Calculations on AgCl2Cs [P4/nmm, #129] with PBEsol yield an atomic volume of 30.0 A^3/atom. Experimentally, AgCl2Cs (Cmcm) has a volume of 29.84 Å³/atom (diffraction). Calculations on Ag2SSe3SiZn [Cm, #8] ((100) in-plane biaxial strain of -1.6%) with HSE06 yield an atomic volume of 23.1 A^3/atom. Calculations on CsFeF6 [R-3m] with WC yield an atomic volume of 17.6 A^3/atom. With HSE06+D3(BJ), we obtain for As4Cl4S3Se [Cm, #8] an atomic volume of 23.8 A^3/atom.